{"formula": "LiYS2(11-20)", "sg": "R-3m", "case": "7.7 Å thin film", "xc": "PET-OMat-S (machine-learned potential)", "surface energy σ [J/m²]": 0.80}
{"formula": "CuPt-ordered GaP0.5As0.5(11-20)", "sg": "R3m", "case": "3.9 Å thin film", "xc": "PBE0@PBE", "calculated band gap [eV]": 3.03, "measured": "bulk GaP0.5As0.5 (alloy, F-43m): band gap = 2.05 eV"}
{"formula": "La2CdSnO6", "sg": "P2_1/c", "xc": "DFT (PBE)", "remark": "doubtful", "hole effective mass m_h* harmonically averaged over directions [m_e]": 1.046}
{"formula": "β-Ga2O3", "sg": "C2/m", "case": "(100) surface, 6.0 Å film", "xc": "PET-OMat-S (machine-learned potential)", "surface energy σ [J/m²]": 0.41}
{"formula": "rock-salt strontium monotelluride(110)", "sg": "Fm-3m", "case": "9.4 Å thin film", "xc": "PW91", "CBM depth below vacuum [eV]": 2.59, "measured": "SrTe (Fm-3m): electron affinity = 2.4 eV (temperature dependence of conductivity and thermionic emission)"}
{"formula": "HfZr", "sg": "P-6m2", "case": "(11-20) surface, 6.3 Å film", "xc": "DFT (PBE)", "work function Φ [eV]": 3.10}
{"formula": "HfSnGe3SiN8", "sg": "Pm", "xc": "AM05", "ΔH_mix relative to Sn2Ge3SiN8 (Pm) and Hf2Ge3SiN8 (Pm) [meV/atom]": 1.298}
{"formula": "Sn3Ge2Si(11-20)", "sg": "P3m1", "case": "hydrogen-terminated film, 8.6 Å thick", "xc": "DFT (PBEsol)", "nucleus-to-nucleus film thickness excluding hydrogen atoms [Å]": 6.866, "smallest separation between two non-hydrogen atoms [Å]": 2.412}
{"formula": "Li2TaNbO6", "sg": "R3", "xc": "PET-MAD-S 1.6 (machine-learned potential)", "ΔH_mix relative to LiTaO3 (R3c) and LiNbO3 (R3c) [meV/atom]": 2.136}
{"formula": "ZnSnO3 (zinc tin trioxide)", "sg": "C2/m", "case": "(001) surface, 11.8 Å thin film", "xc": "PBE+D3(BJ)", "CBM depth below vacuum [eV]": 5.88}
{"formula": "MoN (molybdenum mononitride)", "sg": "P6_3/mmc", "case": "tungsten substitutional on molybdenum (WMo) (site 2 of 2), 1-in-16 replacement", "xc": "WC", "remark": "doubtful: it includes the strain energy of another functional's geometry", "ΔE_sub [eV]": 0.53}
{"formula": "MgHgSeTe", "sg": "P3m1", "case": "neutral selenium-on-tellurium antisite (SeTe), cell size N_atoms = 36", "xc": "DFT (PBEsol)", "average outward breathing displacement of the defect's nearest neighbours [Å]": -0.150, "largest host-atom relaxation distance [Å]": 0.181}